formula & symmetry & case & observed & theory & average volume per atom [Å^3/atom] \\
\hline
Ti4AlN3 & P63/mmc & -1.2% uniaxial strain along [11-20] & unstrained Ti4AlN3 (P63/mmc): volume 11.33 Å³/atom (diffraction) & GFN1-xTB (tight binding) & 10.2 \\